Calculated properties

DFT (PBEsol) run on Ga3SbN4 (Amm2, orthorhombic), at the lattice parameters of Ga3AlN4 finished: near-Fermi-level density of states (DOS, window half-width ≈ 0.2 eV) = 0.255 states/eV per atom
DFT (PBEsol) run on ZnCuMg (Imma, orthorhombic), (001)-plane biaxial strain: +0.8% finished: near-Fermi-level density of states (DOS, window half-width ≈ 0.2 eV) = 0.243 states/eV per atom, ΔE vs. the undeformed cell = 0.870 meV per atom, average in-plane stress (tensile positive) = 1.296 GPa
DFT (PBEsol) run on NiAgCu2 (P21/m), -3% biaxial strain in the (010) plane, other dimensions held finished: near-Fermi-level density of states (DOS, window half-width ≈ 0.2 eV) = 0.457 states/eV per atom, ΔE vs. the undeformed cell = 28.82 meV per atom, average in-plane stress (tensile positive) = -13.08 GPa
rev-vdW-DF2 run on Pt2VSe6 (P-3m1, trigonal), at the lattice parameters of TaPt2Se6 finished: near-Fermi-level density of states (DOS, window half-width ≈ 0.2 eV) = 0.336 states/eV per atom, degree of spin polarisation around EF = 71.35 %, max. atomic spin moment ms = 1.408 Bohr magnetons
r2SCAN meta-GGA run on PtCo4Fe3 (Cmmm, orthorhombic) finished: near-Fermi-level density of states (DOS, window half-width ≈ 0.2 eV) = 0.468 states/eV per atom, degree of spin polarisation around EF = -48.89 %, max. atomic spin moment ms = 3.015 Bohr magnetons
DFT-LDA run on SbB3N4 (P-6m2, hexagonal), at the lattice parameters of AlB3N4 (remark: doubtful) finished: near-Fermi-level density of states (DOS, window half-width ≈ 0.2 eV) = 0.123 states/eV per atom
DFT (PBE) run on Ta2HfCN2 (P-3m1, trigonal) finished: near-Fermi-level density of states (DOS, window half-width ≈ 0.2 eV) = 0.347 states/eV per atom
rSCAN run on alpha-stannous oxide (P4/nmm, tetragonal), (001)-plane biaxial strain: -3% finished: near-Fermi-level density of states (DOS, window half-width ≈ 0.2 eV) = 0.061 states/eV per atom
r2SCAN meta-GGA run on Pd2SeTe (P-6m2, hexagonal), (0001)-plane biaxial strain: +2% finished: near-Fermi-level density of states (DOS, window half-width ≈ 0.2 eV) = 0.553 states/eV per atom
WC run on SiSn (P3m1, trigonal) finished: near-Fermi-level density of states (DOS, window half-width ≈ 0.2 eV) = 0.183 states/eV per atom
r2SCAN meta-GGA run on D023 hafnium trialuminide (I4/mmm, tetragonal) finished: near-Fermi-level density of states (DOS, window half-width ≈ 0.2 eV) = 0.272 states/eV per atom, temperature of fusion (T_fus) = 1780 K [measured: melting point 1863 K (assessed phase diagram)]
r2SCAN meta-GGA run on PbGaPt6 (P4/mmm, tetragonal), (100)-plane biaxial strain: +1.5% finished: near-Fermi-level density of states (DOS, window half-width ≈ 0.2 eV) = 0.494 states/eV per atom, ΔE vs. the undeformed cell = 4.250 meV per atom, average in-plane stress (tensile positive) = 2.593 GPa
PBE+D3(BJ) run on ZrTe2 (zirconium(IV) telluride) (P-3m1, trigonal) finished: near-Fermi-level density of states (DOS, window half-width ≈ 0.2 eV) = 0.338 states/eV per atom, average vF = 5.354 10⁵ m/s, isotropically averaged Drude plasma energy = 3.119 eV, basal-plane Drude plasma energy ħω_p = 3.511 eV, intraband plasma frequency ωp (E ∥ c) = 2.130 eV, direction-averaged ρλ = 28.66 10⁻¹⁶ Ω m²
r2SCAN meta-GGA run on Fe2S3 (R-3c), +3% uniaxial strain along [0001], other dimensions held (remark: doubtful) finished: near-Fermi-level density of states (DOS, window half-width ≈ 0.2 eV) = 0.313 states/eV per atom
SCAN run on VTiGeSi3 (C2, monoclinic), uniaxial [100] strain of -3.6% finished: near-Fermi-level density of states (DOS, window half-width ≈ 0.2 eV) = 0.360 states/eV per atom
DFT (PBEsol) run on RuIrCl6, freestanding sheet, uniaxial strain of +2% parallel to the shortest primitive vector, no Poisson relaxation finished: near-Fermi-level density of states (DOS, window half-width ≈ 0.2 eV) = 0.885 states/eV per atom, degree of spin polarisation around EF = -91.97 %, max. atomic spin moment ms = 0.638 Bohr magnetons, ΔE vs. the undeformed cell = 0.838 meV per atom, uniaxial stress (tension positive) = 0.642 N/m